Simulation summary

Compound; Space group; Case; Functional; Remark; Calculated minimum direct band gap [eV]; measured
Bi4S3Te3; C2/m; 2D slab, layer count 2; HSE06; -; 0.507; bulk Bi2Te1.5S1.5 (alloy, R-3m): band gap 0.2 eV (ARPES at 10-80 K)
CuPt-ordered InGaP2; R3m; -; PBE0@PBE; -; 2.101; band gap 1.85 eV (CuPt-ordered, 298 K, ordered alloy, smallest gap observed)
2H-aluminum nitride; -; (10-10) surface, film 8.1 angstroms in thickness; HSE06; -; 3.781; bulk AlN (2H, P63mc): band gap 6.2 eV (direct)
BeZnSe2; I-42d; (110) surface, film 3.9 angstroms in thickness; PBEsol+D3(BJ); -; 3.299; -
ScInS3; Cm; (010) surface, 3.8 Å film; PBE; -; 2.154; -
Mg2Ge3O8; -; (100) surface slab, roughly 10 angstroms thick, using the ordered phase's crystallographic axes, outermost magnesium atoms replaced by tin; PBEsol; -; 3.424; -
Ga6P3Sb2As; C2; (100) surface, film 12.3 angstroms in thickness; r2SCAN; -; 1.108; -
Ga2AlNP2; -; (010) surface slab, roughly 7 angstroms thick, using the ordered phase's crystallographic axes, outermost phosphorus atoms replaced by antimony; SCAN; -; 1.689; -
Sc5AlN6; C2/m; (100) surface, film 14.2 angstroms in thickness; PW91; -; 0.222; -
MgHgSe2; P3m1; (11-20) surface, film 4.3 angstroms in thickness; HSE06@PBE; -; 3.034; -
MgSn2O3; P21/m; (010) surface, 4.0 Å film; PBE0@PBE; -; 3.704; -
BSbO4; I-4; (100) surface, film 12.0 angstroms in thickness; r2SCAN; -; 3.116; -
GeSiO4; Pmn21; (100) surface, 5.6 Å film; HSE06@PBE; -; 4.787; -
GeO2; -; (001) film, about 7 Å thick, with Si for the outermost Ge; SCAN; -; 1.046; -
SnSeS; Imma; (110) surface, film 5.3 angstroms in thickness; HSE06@PBE; -; 1.922; -
GaPO4 (gallium phosphate); I-4; (100) surface, film 7.4 angstroms in thickness; PBE0@PBE; -; 5.875; bulk GaPO4 (P3121): band gap 7.1 eV
Mg2ZnO3; P-3m1; -; HSE06@PBE; -; 5.078; -
CdS (cadmium sulfide); -; (110) surface slab, about 10 Å thick, with tellurium in place of the outermost sulfur; PBE; -; 0.928; -
TlVC2; R3m; -; PBE; -; 0.646; -
Sn2SeS3; P-3m1; 2D slab, layer count 3; vdW-DF-cx; -; 1.232; -
SnGeS2Se2; P2/m; sheet, 2 layers; HSE03; -; 0.901; -
KYS2; R-3m; (11-20) surface, 4.0 Å film; HSE06@PBE; -; 4.088; -
ZnSeO4 (zinc selenate); P2/c; (001) surface, film 7.2 angstroms in thickness; HSE06@PBE; doubtful: the cells may differ in a second way, such as a distortion that only some of them made, so their differences needn't come from the stated change; 4.351; -
ferroelectric lithium tantalate; -; (11-20) surface, film 10.4 angstroms in thickness; HSE06@PBE; -; 5.317; bulk LiTaO3 (R3c): smallest direct gap 4.9 eV (298 K)